formula, space group, case, method, remark, result, observed
Au3Pd, Pmmn, using the Au3In cell parameters, PBE, -, nearest-neighbor distance averaged over all atoms 2.951 Å; average nearest-neighbor distance at the 12-coordinate Pd site 2.989 Å, -
GaS, -, sheet, HSE06@PBE, -, E_vac − E_VBM 6.8 eV, -
ordered HgS0.4Se0.4Te0.2, I-4m2, -, Stillinger-Weber (force field), -, single-crystal elastic constant C44 23.23 GPa; isotropic Poisson ratio (VRH) 0.348; polycrystalline P-wave velocity 3.120 km s⁻¹; transverse sound velocity v_t of the polycrystalline aggregate 1.506 km s⁻¹; Debye temperature from elastic constants 166.3 K, -
HfSiC2, P3m1, -, PET-OMat-S+D3(BJ) (machine-learned potential), -, enthalpy of formation -0.1 eV/atom, -
ordered In0.8Ga0.2P, R3m, -, HSE06, -, computed band gap E_g 1.3 eV, "In0.8Ga0.2P (alloy, F-43m): band gap 1.54 eV (single crystal, 300 K, direct, absorption)"
WCrN, P4/nmm, +2% uniaxial strain along [110], rSCAN, -, density of states within about 0.2 eV of the Fermi energy 0.441 states/eV per atom, -
18R-zinc monosulfide, -, uniaxial [0001] strain of +1%, Stillinger-Weber (force field), -, ΔE vs. the undeformed cell 0.379 meV per atom; axial stress under uniaxial loading (tensile positive) 0.620 GPa, -
ordered SnHf0.5Zr0.5O3, P4/mmm, -, PBEsol, -, computed band gap E_g 1.7 eV, -
Zr2GeSn, P3m1, -, PET-MAD-S 1.6 (machine-learned potential), -, minimum optical phonon frequency ω_min at the Γ point (imaginary modes negative) -60.52 cm^-1, -
ordered GeS1.5Se0.5, -, "freestanding sheet, using the Sn2S3Se cell parameters", rSCAN, doubtful, E_vac − E_VBM 6.8 eV, -
ordered Hf0.5Ti0.5O2, Pmc21, -, r²SCAN+D3(BJ)-ATM, -, directionally averaged hole effective mass (harmonic mean) 3.739 m0, -
PdPtGeSi, Pm, -, PBE, -, volume per atom 16 A^3/atom, -
Ba2SrZr3O9, Pmm2, -, PBEsol, -, volume per atom 14 A^3/atom, -
tetragonal hafnium(IV) oxide, -, -, r2SCAN, doubtful, ΔE relative to C2/m -30.72 meV per atom, -
ordered NbW0.5Mo0.5, Pmm2, -, r2SCAN, -, density of states within about 0.2 eV of the Fermi energy 0.616 states/eV per atom, -
RhCuAl2, P4mm, -, LDA, -, density of states within about 0.2 eV of the Fermi energy 0.418 states/eV per atom; average v_F 4.864 10⁵ m/s, -
LaIrGe, I41md, -, PBEsol, -, single-crystal elastic constant C33 198.2 GPa; single-crystal elastic constant C44 14.05 GPa; isotropic Poisson ratio (VRH) 0.409; polycrystalline P-wave velocity 3.817 km s⁻¹; transverse sound velocity v_t of the polycrystalline aggregate 1.494 km s⁻¹; Debye temperature from elastic constants 179.7 K, -
SrCaVO4, I4mm, uniaxial [001] strain of -1.6%, PBEsol, -, density of states within about 0.2 eV of the Fermi energy 0.345 states/eV per atom; spin polarisation of the electronic states near the Fermi level 81.87 %; highest spin moment of any atom 0.543 μB; ΔE vs. the undeformed cell 2.280 meV per atom; axial stress under uniaxial loading (tensile positive) -3.201 GPa, -
Ag2NiSn, Pm, -, PBEsol, -, volume per atom 16 A^3/atom, -
ordered NbAs0.5P0.5, Cm, uniaxial [100] strain of -3%, PBE, -, density of states within about 0.4 eV of the Fermi energy 0.277 states/eV per atom, -
Mo4S2SeTe5, Pm, -, PBE, doubtful, electron effective mass 0.60 m0, -
SnCuO2, Pm, -, MACE-MPA-0 (machine-learned potential), -, compression modulus 79 GPa, -
ditantalum pentoxide, Pmmn, +1.5% (100) biaxial strain, SevenNet-0+D3(BJ) (machine-learned potential), -, volume per atom 14 A^3/atom, unstrained Ta2O5 (Pmmm): volume 12.73 Å³/atom (diffraction)
cubic Laves phase HfZn2, -, -, r2SCAN, -, volume per atom 16 A^3/atom, volume 16.34 Å³/atom (diffraction)